{"formula": "In3AlSbAs3", "sg": "P3m1, no. 156", "xc": "GGA-PBEsol", "bulk modulus [GPa]": 54}
{"formula": "Pb2ZrTiO6 (lead zirconate titanate 50/50)", "sg": "Amm2, no. 38", "case": "-2.25% biaxial strain in the (001) plane, other dimensions held", "xc": "GGA-PBE", "computed smallest direct gap [eV]": 2.316}
{"formula": "WTaSeTe3", "sg": "P3m1", "xc": "GGA-PBE", "remark": "doubtful: it includes the strain energy of another functional's geometry", "formation energy [eV per atom]": -0.3}
{"formula": "GeBi2Te4", "sg": "R-3m, no. 166", "case": "at 2 GPa", "experiment": "GeBi2Te4 (R-3m) at ambient pressure: a = 4.318, c = 41.217 Å (300 K, powder XRD); GeBi2Te4 (trigonal, R-3m) at ambient pressure: density 7.512 g/cm³ (X-ray density)", "xc": "rVV10", "lattice constant a [Å]": 4.373, "lattice constant c [Å]": 40.99, "density [g/cm³]": 7.346, "mean distance to the nearest neighbour [Å]": 3.060, "shortest distance from Ge to its first shell of neighbours [Å]": 3.025, "longest distance from Ge to its first shell of neighbours [Å]": 3.025}
{"formula": "Li2FeSiO4 (lithium iron orthosilicate)", "sg": "Amm2, no. 38", "xc": "GGA-PBEsol", "computed band gap [eV]": 0.2}
{"formula": "CdMgCl4", "case": "two-dimensional (2D) nanosheet, +0.8% biaxial strain in its plane", "xc": "HSE", "ionization potential [eV]": 8.9}
{"formula": "HgZn3S4", "sg": "Pm, no. 6", "case": "at 4.5 GPa", "xc": "HSE06@PBE", "computed band gap [eV]": 2.4}
{"formula": "high-temperature hexagonal CsCuCl3", "sg": "P63/mmc", "experiment": "CsCuCl3 (phase not stated): ordered moment 0.58 μB (for Cu, 4.2 K, neutron diffraction)", "xc": "DFT-LDA", "density of states within about 0.2 eV of the Fermi level [states/eV per atom]": 1.294, "largest spin moment on one atom [μB]": 0.000}
{"formula": "Cd4SeTe3", "sg": "R3m", "case": "at 6 GPa", "xc": "LAK", "computed smallest direct gap [eV]": 1.127}
{"formula": "D022 vanadium trialuminide", "case": "+3.6% biaxial strain in the (001) plane", "xc": "WC", "density of states within about 0.2 eV of the Fermi level [states/eV per atom]": 0.274, "mean Fermi velocity [10⁵ m/s]": 1.867}
{"formula": "TiNb", "sg": "Pm-3m, no. 221", "xc": "GGA-PBE", "bulk modulus [GPa]": 136}
{"formula": "K2OsMoO6", "sg": "P4/mmm, no. 123", "xc": "r²SCAN", "density of states within about 0.2 eV of the Fermi level [states/eV per atom]": 0.268}
{"formula": "PdNi", "sg": "P-6m2, no. 187", "case": "+2.25% biaxial strain in the (10-10) plane, other dimensions held", "xc": "SCAN", "remark": "doubtful: the cells may be in different spin or electronic states, so their differences needn't come from the stated change", "net magnetic moment [μB per atom]": 0.6}
{"formula": "TaNb7N8", "sg": "Pmm2, no. 25", "case": "+4.5% uniaxial strain along [010]", "xc": "PW91", "density of states within about 0.4 eV of the Fermi level [states/eV per atom]": 0.188}
{"formula": "Mn2Sb (dimanganese antimonide)", "sg": "P4/nmm, no. 129", "case": "+2.25% shear strain between [001] and [110]", "experiment": "unstrained Mn2Sb (Cu2Sb type, P4/nmm): ordered moment 2.13 μB (for Mn, M(I) site)", "xc": "DFT-LDA", "remark": "not the ground state", "density of states within about 0.2 eV of the Fermi level [states/eV per atom]": 1.127, "spin polarisation near the Fermi level [%]": 5.51, "largest spin moment on one atom [μB]": 2.692}
{"formula": "TaWMo2P4", "sg": "Pmm2", "xc": "GGA-PBEsol", "volume [Å³ per atom]": 15}
{"formula": "YSc2N3", "sg": "Cmcm, no. 63", "xc": "r²SCAN", "hole mass (harmonic mean over directions) [m_e]": 0.364, "shear modulus (Hill average) [GPa]": 65.30, "Young's modulus (Hill average) [GPa]": 172.1}
{"formula": "In2SbI", "sg": "P63mc, no. 186", "case": "+1% biaxial strain in the (0001) plane", "xc": "HSE", "computed band gap [eV]": 0.9}
{"formula": "RuNi3Ge4", "sg": "Pm, no. 6", "xc": "GGA-PBEsol", "formation energy [eV per atom]": -0.4}
{"formula": "In4GaP3As2", "sg": "R3m, no. 160", "case": "+2.4% biaxial strain in the (0001) plane", "xc": "PET-MAD-S 1.6 (machine-learned potential)", "energy relative to the unstrained cell [meV/atom]": 11.29, "mean in-plane stress, positive in tension [GPa]": 2.834}
{"formula": "HfZr2N3", "sg": "P-3m1, no. 164", "case": "+2.4% uniaxial strain along [11-20]", "xc": "GGA-PBEsol", "volume [Å³ per atom]": 12}
{"formula": "PbAl2ZrO6", "sg": "P4/mmm, no. 123", "xc": "HSE06@PBE", "computed band gap [eV]": 3.3}
{"formula": "Cu6AlGa", "sg": "Pmm2, no. 25", "xc": "GGA-PBEsol", "lattice constant a [Å]": 4.184, "lattice constant b [Å]": 5.154, "lattice constant c [Å]": 4.457, "density [g/cm³]": 8.258, "mean distance to the nearest neighbour [Å]": 2.561, "shortest distance from Cu to its first shell of neighbours [Å]": 2.559}
{"formula": "GaAlSe3", "sg": "R-3", "xc": "DFT-LDA", "lowest optical phonon at the zone centre (negative if imaginary) [cm⁻¹]": 65.31}
{"formula": "Tl6SiGeF14", "sg": "Cmmm, no. 65", "xc": "HSE06@PBE", "computed band gap [eV]": 4.7}
{"formula": "Li4TiO4 (lithium orthotitanate)", "sg": "Cmcm, no. 63", "case": "-1% uniaxial strain along [001]", "xc": "GLLB-SC", "remark": "doubtful", "hole mass (harmonic mean over directions) [m_e]": 3.168}
{"formula": "Sn3SiO8", "sg": "Cmmm", "case": "+3% biaxial strain in the (100) plane", "xc": "BLYP", "computed band gap [eV]": 0.6}
{"formula": "ZrGeTe4", "sg": "Cmc21, no. 36", "case": "-3.6% uniaxial strain along [001]", "xc": "PBE+D3(BJ)", "energy relative to the unstrained cell [meV/atom]": 9.086, "uniaxial stress, positive in tension [GPa]": -2.855}
{"formula": "In2GaP3", "sg": "C2221, no. 20", "xc": "DFT-LDA", "remark": "doubtful: it includes the strain energy of another functional's geometry", "formation energy [eV per atom]": -0.3}
{"formula": "W2MoS9", "sg": "Cmmm, no. 65", "xc": "r²SCAN", "density of states within about 0.4 eV of the Fermi level [states/eV per atom]": 0.520}
{"formula": "rock-salt niobium(IV) carbide", "sg": "Fm-3m, no. 225", "case": "-3% biaxial strain in the (111) plane", "xc": "MACE-MPA-0 (machine-learned potential)", "lowest optical phonon at the zone centre (negative if imaginary) [cm⁻¹]": 465.2}
{"formula": "L12 Fe3Ga", "sg": "Pm-3m, no. 221", "case": "+1.5% biaxial strain in the (001) plane", "experiment": "unstrained Fe3Ga (Pm-3m): volume 12.67 Å³/atom (diffraction)", "xc": "MACE-MPA-0 (machine-learned potential)", "volume [Å³ per atom]": 12}